ordered Mg$_{0.5}$Zn$_{0.5}$O (P$\bar{6}$m2, #187), uniaxial [1$\bar{1}$00] strain of +0.8%
functional: DFT (PBEsol)
computed smallest direct gap: 1.892 eV
experiment: Mg0.5Zn0.5O (alloy, P63mc): band gap 4.5 eV (film)

InGeGaTe3 (P3m1)
functional: SevenNet-0 (machine-learned potential)
volume: 29.4 Å³/atom